Calculated properties

Task: estimate the PBE result for AgCu4As3S4 (Pm) (+0.75% biaxial strain in the (001) plane).
Answer: a 5.514 Å, cell parameter along the b axis 3.912 Å, c-axis length 11.37 Å, mass density 4.857 g/cc, ⟨dNN⟩ 2.289 Å and minimum first-shell coordination distance d_min of Ag 2.447 Å

Task: estimate the PBEsol result for Ti5Al2C3 (R-3m).
Answer: a 3.045 Å, c-axis length 48.21 Å, mass density 4.237 g/cc, ⟨dNN⟩ 2.242 Å, minimum first-shell coordination distance d_min of C 2.057 Å and largest C–ligand distance in the first coordination shell 2.175 Å
Measurements on Ti5Al2C3 (R-3m) find a = 3.064, c = 48.23 Å (powder, X-ray diffraction).

Q: What does PBEsol give for fcc Cu (at 6 GPa)?
A: The a is 3.527 Å, the mass density is 9.621 g/cc, the ⟨dNN⟩ is 2.494 Å, the minimum first-shell coordination distance d_min of Cu is 2.494 Å, the largest Cu–ligand distance in the first coordination shell is 2.494 Å and the relative volume change is -3.262 %.
Measurements on Cu (fcc, Fm-3m) at ambient pressure find a = 3.615 Å and a density of 8.9 g/cm³ (298 K).

Task: estimate the PBE result for Pb2TiSnO6 (R3m).
Answer: a 5.739 Å, c-axis length 14.19 Å, mass density 8.334 g/cc and ⟨dNN⟩ 2.089 Å